Simulation summary

PBE gives a sheet of MoTe2 (+1% uniaxial strain in its plane, at right angles to a shortest lattice vector) an E_vac − EF of 4.47 eV.
PBE predicts that Ca2LuTaO6 (P4/mmm) (remark: doubtful) has a hole effective mass (harmonic mean over directions) of 0.783 m_0.
PBE gives Ag2CaNI (P4/mmm) a ΔEf of -0.21 eV/atom.
HSE06 gives an atomically thin sheet of CdI2 an ionisation energy of 6.95 eV.
When BaZrO3 (Pm-3m) is measured, the smallest direct gap is 4.89 eV (cubic perovskite, UV-visible transmittance). HSEsol gives cubic perovskite BaZrO3 a calculated minimum direct band gap of 4.909 eV.
PET-OMat-S (machine-learned potential) gives ordered Hg0.2Zn0.8Te (I-4) (remark: without LO-TO splitting) an ω_max(Γ) of 169 cm-1.
Experiment gives GaSb (zincblende, F-43m) at ambient pressure a density of 5.614 g/cm³. r2SCAN gives cubic GaSb (under 2 GPa) a mass per unit volume of 5.710 g/cm³, an average distance from each atom to its closest neighbor of 2.625 Å and a shortest Ga nearest-neighbor distance of 2.625 Å.
PBE+D3(BJ) gives HfV4S5Se5 (P3m1) (at 2 GPa) (remark: doubtful) a magnetic moment of 0.20 Bohr magnetons per atom.